Computed values

formula, symmetry, theory, volume [Å³/atom], experiment
CsBeF3, #19, SevenNet-0 (machine-learned potential), 19.8, CsBeF3 (Pnma): volume 18.54 Å³/atom (diffraction)
LuSbO4, P4/nbm, MACE-MPA-0 (machine-learned potential), 12.2, -
ZrTeS4, #10, HSE06+D3, 24.1, -
β-CuCNS, #160, HSE06, 17.9, CuCNS (Pbca): volume 16.53 Å³/atom (diffraction)
Ga6P5As, #5, PET-OMAD-S (machine-learned potential), 20.5, -
Ba6ZnHg2In3, Immm, HSE06, 37.9, -
ordered SrPbSi0.25Ge0.75, #6, MACE-MPA-0 (machine-learned potential), 29.6, -
Fe6Co, #166, PBEsol, 11.0, -